Ca4Ir8P7 (P21/m): theory against experiment

### Volume
| source | value | notes |
|---|---|---|
| r2SCAN | 16.84 Å³/atom | calculated |
| measured | 16.81 Å³/atom | diffraction |